Computed values

Formula & Case & Functional & Calculated VBM–CBM gap [eV] & experimental value \\
\hline
stishovite (SiO2) & (001) surface, 6.7 Å film & HSE06@PBE & 4.39 & bulk SiO2 (P42/mnm): optical gap 8.75 eV (single crystal, 290 K, optical absorption threshold) \\